Calculated properties

When CsCl-type LiAg (Pm3̄m, cubic) (-1% biaxial strain in the (110) plane) is calculated with DFT-PBEsol, the V/N is 14.8 Å^3/atom. As measured, unstrained LiAg (Pm-3m) has a volume of 15.90 Å³/atom (diffraction).
We ran DFT-r2SCAN on MAX-phase Ti₂AlN and found that its V/N is 13.1 Å^3/atom.
When antifluorite Li₂Se (-0.8% uniaxial strain along [001]) is calculated with PET-OMAD-S (machine-learned potential), the V/N is 17.5 Å^3/atom. When unstrained Li2Se (Fm-3m) is measured, the volume is 18.05 Å³/atom (diffraction).
When CaC2-type LaC₂ (-1% uniaxial strain along [110]) is calculated with DFT-PBEsol, the V/N is 16.4 Å^3/atom. Experiment gives unstrained LaC2 (I4/mmm) a volume of 16.95 Å³/atom (diffraction).
We ran DFT-PBEsol on β-Li₃Sb (-2.25% uniaxial strain along [111]) and found that its V/N is 16.7 Å^3/atom. As measured, unstrained Li3Sb (Fm-3m) has a volume of 17.75 Å³/atom (diffraction).
We ran DFT-r2SCAN on zinc-blende CdTe (F4̄3m, cubic) and found that its V/N is 34.9 Å^3/atom. Experimentally, CdTe (F-43m) has a volume of 34.01 Å³/atom (diffraction).
We ran PET-OMAD-S (machine-learned potential) on cubic ReO₃ (Pm3̄m, cubic) and found that its V/N is 13.2 Å^3/atom. In experiments on ReO3 (Pm-3m), the volume is 13.02 Å³/atom (diffraction).
We ran GFN1-xTB (tight binding) on omega-phase Ti and found that its V/N is 18.3 Å^3/atom. In experiments on Ti (P63/mmc), the volume is 17.64 Å³/atom (diffraction).